Computed values

Task: estimate the WC result for orthorhombic SnSiO4 [Cmmm].
Answer: theoretical band gap 2.13 eV

Task: estimate the PBEsol+DMFT result for CaLa2VO6 [R-3].
Answer: largest lasting moment of a d shell in the paramagnet 0.973 μB and largest instantaneous moment of a d shell 1.516 μB

Q: What does vdW-DF2 give for cubic intermetallic CoMn [Pm-3m]?
A: The density of states within about 0.4 eV of the Fermi level is 0.924 states/eV per atom, the spin polarisation near the Fermi level is 71.37 %, the highest zone-centre vibration of the computed cell is 278.0 cm⁻¹ and the largest spin moment on one atom is 2.860 μB.

Q: What does HSE06 give for rhombohedral Zn3CdS3Se [R3m]?
A: The theoretical smallest direct gap is 2.619 eV.

Q: What does HSE03 give for tetragonal intermetallic HfCu6Ga [P4/mmm]?
A: The density of states within about 0.2 eV of the Fermi level is 0.397 states/eV per atom.

Task: estimate the vdW-DF result for CaPdAuZn [R3m].
Answer: volume 21.9 Å³/atom

Task: estimate the HSE06 result for monoclinic AlTlPAs [Cc].
Answer: theoretical smallest direct gap 1.138 eV

Task: estimate the vdW-DF3-opt1 result for orthorhombic RhGeO4 [Cmmm].
Answer: volume 10.0 Å³/atom

As measured, unstrained SiO2 (P42/mnm) has a highest zone-centre phonon of 966.2 cm⁻¹ (Raman).
Task: estimate the r2SCAN result for coesite (silicon(IV) oxide) (under biaxial strain of -1.2% in the (100) plane) (remark: without LO-TO splitting).
Answer: highest zone-center phonon frequency 1253 cm-1

Q: What does rVV10 give for monoclinic In4Se5S [Cm] (ε_[010] = +1.2%, uniaxial)?
A: The energy relative to the unstrained cell is 0.858 meV/atom and the uniaxial stress, positive in tension is 0.845 GPa.

Q: What does HSE06 give for tetragonal LaCd2HgSi (lanthanum cadmium mercury silicide) [I4mm]?
A: The density of states within about 0.2 eV of the Fermi level is 0.210 states/eV per atom.

Task: estimate the BEEF-vdW result for ScZr2Al [P4/mmm].
Answer: elastic constant C13 68.55 GPa, elastic constant C33 115.2 GPa, elastic constant C44 56.36 GPa, Poisson's ratio (Hill average) 0.308, longitudinal speed of sound in a polycrystal 5.252 km/s and transverse speed of sound in a polycrystal 2.767 km/s